Computed values

gamma''-FeN | r2SCAN | volume: 9.2 Å3/atom; vs experiment: volume = 9.99 Å³/atom (diffraction)
GeSiCSn (P3m1), neutral point defect Ge_Si, 36-atom cell | PBE+D3(BJ) | DOS within ~0.4 eV of E_F: 0.070 states/eV per atom
2H-SnS2 (P-3m1), sheet, 4 layers | PBE+D3(BJ) | EA: 5.20 eV; vs experiment: SnS2 (P-3m1): electron affinity = 4.24 eV
TiSiGe(110) surface (F222), 8.5 Å film | r2SCAN | DOS within ~0.2 eV of E_F: 0.516 states/eV per atom
Y2AgAuTi4O12 (Pm) | MACE-MPA-0 (machine-learned potential) | transverse wave speed c_T in a polycrystalline solid: 2.291 km/s | elastic Debye temperature θ_D: 334.8 K
rhombohedral Al4C3 (R-3m), (10-11) surface, 5.8 Å film | SevenNet-0+D3(BJ) (machine-learned potential) | surface energy σ: 1.87 J/m2
Mn2AuAl(110) surface (Pmmm), 6.7 Å film | PBE | magnetization M: 1.74 μ_B/atom
CdZnSeTe (R3m), (11-20) surface, 19.7 Å film | revPBE+D3 | E_vac − E_VBM: 5.27 eV
RuNiGeSi(001) surface (P21), 9.3 Å film | PBEsol | mean distance to the closest neighbouring atom: 2.353 angstrom | distance between the top and bottom atomic planes of the slab: 8.451 angstrom | minimum atomic pair distance r_min: 2.285 angstrom
PtNiSi2 (P4mm) | PBEsol | volume: 12.9 Å3/atom
H2Cd2O2BrCl (P3m1) | PBEsol | volume: 15.4 Å3/atom
ZrNb2 (P-6m2) | r2SCAN | computed VBM–CBM gap: 0.00 eV
Sb2SeTe2 (R3m), 2D sheet, 1 layer | HSE06 (remark: doubtful) | EA: 4.05 eV
Sn5S2Se3 (R-3m), (11-20) surface, 8.4 Å film | PBE | EA: 3.72 eV
Hf2SnS6 (C2/m), 2D sheet, 2 layers | HSE06@PBE | computed VBM–CBM gap: 1.86 eV
ordered ZnS0.75Te0.25(11-20) surface (P3m1), 7.8 Å film | RPBE | computed VBM–CBM gap: 2.19 eV